First-principles data

When PbSnSSe (R3m) (+1% biaxial strain in the (0001) plane) is calculated with rSCAN, the calculated bandgap energy is 0.0 eV.
When ordered Ta0.5Nb0.5WS4 (P1) (-1% biaxial strain parallel to (100)) is calculated with vdW-DF2, the calculated bandgap energy is 0.0 eV.
We ran rev-vdW-DF2 on TiAl3O6 (R3) (+1.5% biaxial strain in the (0001) plane) and found that its calculated bandgap energy is 0.0 eV.
We ran DFT-PBEsol on ordered Mg2Zr0.5Ti0.5O4 (C2/m) (uniaxial strain ∥ [001]: +4.5%) and found that its calculated bandgap energy is 3.0 eV.
When GaAlN2 (R3m) is calculated with GW (G0W0 from PBE), the calculated bandgap energy is 3.9 eV.
When TiO2-II (Pbcn) (+1.6% uniaxial strain along [001], other dimensions held) is calculated with LAK, the calculated bandgap energy is 3.0 eV. As measured, TiO2 (Pbcn) has a band gap of 3.18 eV (powder, nanostructure, valence-loss EELS and UV-VIS diffuse reflectance).
When SnSb2Se2Te2 (R3m) is calculated with rev-vdW-DF2, the calculated bandgap energy is 0.2 eV.
When Cs2LiBiBr6 (Fm-3m) is calculated with LDA (VWN), the calculated bandgap energy is 2.8 eV.